When In2IrSr in Cmcm is calculated with r2SCAN, the formation energy is -0.53 eV/atom.

We ran vdW-DF2 on Se2Te4V3 in P-6m2 and found that its magnetic moment is 0.31 μB/atom.

We ran SCAN on BaGa2Se4 in Cccm (+2.25% (010) biaxial strain) and found that its electron effective mass is 0.41 m_e.

When ScTi2BiO6 in I4mm is calculated with MS-B86bl, the density of states within about 0.2 eV of the Fermi level is 0.172 states/eV per atom, the spin polarisation near the Fermi level is 80.17 % and the largest spin moment on one atom is 0.781 μB.

When AlLiPdSc in I-4m2 is calculated with r2SCAN, the density is 4.814 g/cm³, the mean distance to the nearest neighbour is 2.748 Å, the lattice constant a is 4.488 Å, the lattice constant c is 6.348 Å and the mean distance from the Pd site to its 8 nearest neighbours is 2.748 Å.

When AsMoO2Sr in P4/mmm is calculated with SOGGA, the formation energy is -1.42 eV/atom.

We ran PBEsol on C3Pb3Si2 in Fmm2 and found that its volume is 19.1 Å³/atom.

We ran r2SCAN+SOC on Na2ThSb2 in P-3m1 (+1.5% shear strain between [1-100] and [11-20]) and found that its energy relative to the unstrained cell is 0.545 meV/atom and its shear stress is 0.367 GPa.

We ran HSE06 on InAlAsSb in P4/mmm (on the lattice of InGaAsSb) and found that its density of states within about 0.2 eV of the Fermi level is 0.486 states/eV per atom and its mean Fermi velocity is 8.284 10⁵ m/s.

We ran HSE06 on Ge2O6Sn3Zn in P4mm (at p = 1 GPa) and found that its electron effective mass is 0.35 m_e.

We ran PBEsol on an isolated sheet of BiGeScTe4 (under an in-plane biaxial strain of +1.5%) and found that its hole mass (harmonic mean over directions) is 0.517 m_e, its energy relative to the unstrained cell is 3.004 meV/atom and its mean in-plane stress, positive in tension is 1.505 N/m.

We ran r2SCAN on AuZn5 in P21/m (-1.5% biaxial strain in the (010) plane) and found that its lattice constant a is 3.758 Å, its lattice constant b is 8.101 Å, its lattice constant c is 5.844 Å, its density is 9.836 g/cm³, its mean distance to the nearest neighbour is 2.598 Å and its shortest distance from Zn to its first shell of neighbours is 2.565 Å.

When Ge3TaZr4 in I4/mcm is calculated with PET-OMat-S (machine-learned potential), the bulk modulus is 131 GPa.

Experiment gives unstrained La3NbO7 (Pnma) a volume of 14.94 Å³/atom (diffraction). When La3NbO7 in Pnma (+1.2% (100) biaxial strain) is calculated with PBEsol, the volume is 15.0 Å³/atom.

When copper metavanadate in P-1 (+2% strain along [001], no Poisson relaxation) is calculated with HISS, the magnetic moment is 0.11 μB/atom.

We ran SevenNet-0 (machine-learned potential) on BC2V6 in R-3 (-0.5% (0001) biaxial strain) and found that its volume is 11.0 Å³/atom.